Simulation summary

SevenNet-0 (machine-learned potential) run on Pb2TiNbO6 [#123] finished: lowest optical phonon at the zone centre (negative if imaginary) = -60.60 cm⁻¹
SevenNet-0 (machine-learned potential) run on Ti2AlN [P63/mmc], +1% biaxial strain in the (10-10) plane, other dimensions held finished: energy relative to the unstrained cell = 2.604 meV/atom, mean in-plane stress, positive in tension = 3.070 GPa
PBE0 run on triphylite (lithium iron(II) phosphate) (remark: not the ground state) finished: calculated band gap = 4.9 eV
PBEsol run on Mn2OSe [#166], pressurized to 15 GPa finished: volume = 12 Å³/atom
PBEsol run on CuLi2F3 [#71], pressurized to 4.5 GPa finished: mean electron mass = 0.71 m_e
PBE+U run on V3Ag2GaO8 [#12] finished: lattice constant a = 10.59 Å, lattice constant b = 6.212 Å, lattice constant c = 6.415 Å, β of the conventional cell = 126.4 °
r²SCAN run on MoTi3NbN5 [#107] finished: density = 6.736 g/cm³, mean distance to the nearest neighbour = 2.116 Å, lattice constant a = 3.033 Å, lattice constant c = 21.57 Å, mean distance from the Mo site to its 6 nearest neighbours = 2.161 Å
MACE-MPA-0 (machine-learned potential) run on rock-salt iron mononitride (remark: not the ground state) finished: longitudinal speed of sound in a polycrystal = 4.803 km/s, transverse speed of sound in a polycrystal = 2.788 km/s, elastic Debye temperature = 450.7 K
GW (G0W0 from PBEsol) run on In2SeS [#156], pressurized to 6 GPa finished: calculated smallest direct gap = 1.376 eV
SCAN run on Cs2CrCl4 (dicesium chromium tetrachloride) [#139], +2% (001) biaxial strain finished: calculated band gap = 0.0 eV
r²SCAN run on YSc4GaN6 [#65], -0.8% (010) biaxial strain finished: longest distance from Ga to its first shell of neighbours = 2.263 Å, strain normal to the (010) plane = 0.535 %
PBEsol run on TaNb4N5 [#8], +1.5% (001) biaxial strain finished: density of states within about 0.2 eV of the Fermi level = 0.100 states/eV per atom, energy relative to the unstrained cell = 10.14 meV/atom, mean in-plane stress, positive in tension = 10.28 GPa
SevenNet-0 (machine-learned potential) run on cubic zirconium(IV) oxide finished: shear modulus (Hill average) = 93.14 GPa, Young's modulus (Hill average) = 245.6 GPa, elastic constant C11 = 445.3 GPa, elastic constant C12 = 115.9 GPa, elastic constant C44 = 62.36 GPa, Poisson's ratio (Hill average) = 0.319; vs measured: Young's modulus = 200 GPa (cubic, ceramic, 293 K), C11 = 410 GPa (cubic, single crystal, Y2O3-stabilised, 4-20 wt% Y2O3), C12 = 110 GPa (cubic, single crystal), C44 = 60 GPa (cubic, single crystal, Y2O3-stabilised, 4-20 wt% Y2O3), Poisson's ratio = 0.31 (cubic, 298 K); ZrO2 (baddeleyite, P21/c): shear modulus = 97 GPa
PET-MAD-S 1.6 (machine-learned potential) run on HgS (mercury(II) sulfide) [#186], pressurized to 12 GPa finished: volume = 22 Å³/atom; vs measured: HgS (F-43m) at ambient pressure: volume = 25.05 Å³/atom (diffraction)
rSCAN run on Al5P3As2 [#119], -2.25% (110) biaxial strain finished: energy relative to the unstrained cell = 9.390 meV/atom, mean in-plane stress, positive in tension = -3.192 GPa
PBEsol run on InN (indium mononitride) (remark: doubtful) finished: shear modulus (Hill average) = 52.95 GPa, Young's modulus (Hill average) = 140.6 GPa, elastic constant C11 = 213.4 GPa, elastic constant C12 = 108.5 GPa, elastic constant C13 = 89.03 GPa, elastic constant C33 = 222.2 GPa; vs measured: C12 = 104 GPa (298 K); InN (P63mc): C11 = 225 GPa (film, grazing-incidence inelastic x-ray scattering), C13 = 108 GPa (film, grazing-incidence inelastic x-ray scattering), C33 = 265 GPa (film, grazing-incidence inelastic x-ray scattering)
LDA run on Cr3Ge [#221] finished: volume = 12 Å³/atom
PET-MAD-S 1.6 (machine-learned potential) run on Cd8S5Se3 [#6], +1% [001] uniaxial strain finished: volume = 27 Å³/atom
HSEsol run on Cu2GaVSe4 [I-4], on the lattice of Cu2GaAlSe4 finished: largest spin moment on one atom = 1.808 μB
PBEsol run on K2ClBr [C2/m] finished: mean electron mass = 0.40 m_e
PBE run on La2Ag4TlCd [P4/mmm] finished: density of states within about 0.2 eV of the Fermi level = 0.717 states/eV per atom, shear modulus (Hill average) = 10.88 GPa, Young's modulus (Hill average) = 30.76 GPa, elastic constant C11 = 73.76 GPa, elastic constant C12 = 50.97 GPa, elastic constant C13 = 53.37 GPa
PBEsol run on HfGe4SiN8 [#12], -0.75% [001] uniaxial strain finished: mean electron mass = 0.23 m_e
LDA (VWN) run on BiP (bismuth monophosphide) [#186] finished: calculated band gap = 0.0 eV
PET-OMat-S (machine-learned potential) run on ZrTi3Si3Ge [#6], -0.8% (001) biaxial strain finished: energy relative to the unstrained cell = 1.606 meV/atom, mean in-plane stress, positive in tension = -2.010 GPa
r2SCANh run on cubic strontium zirconium trioxide, structure relaxed from Pmmm at 5 GPa (remark: doubtful: it includes the strain energy of another functional's geometry) finished: enthalpy relative to the Pm-3m structure = 0.02 meV/atom
WC run on TaNbP2 [Imm2], +1% biaxial strain in the (100) plane finished: volume = 16 Å³/atom
TPSS run on MgZnSi2N4 [#7] finished: calculated band gap = 3.5 eV
SevenNet-0 (machine-learned potential) run on Y2Sc3InN6 [#8], -3.6% (001) biaxial strain finished: energy relative to the unstrained cell = 36.59 meV/atom, mean in-plane stress, positive in tension = -13.04 GPa
SCAN run on Ca3In [#225], +2% (001) biaxial strain finished: density of states within about 0.2 eV of the Fermi level = 0.690 states/eV per atom, mean Fermi velocity = 4.317 10⁵ m/s
LDA run on LiZnPS4 (lithium zinc thiophosphate) [#82] finished: volume = 20 Å³/atom; vs measured: volume = 20.96 Å³/atom (diffraction)
optB88-vdW run on PbSiSb2 [R3m] finished: density of states within about 0.2 eV of the Fermi level = 0.295 states/eV per atom, mean Fermi velocity = 5.396 10⁵ m/s
r²SCAN run on InGaAl2AsSb3 [#6] finished: shortest distance from As to its first shell of neighbours = 2.507 Å, longest distance from As to its first shell of neighbours = 2.565 Å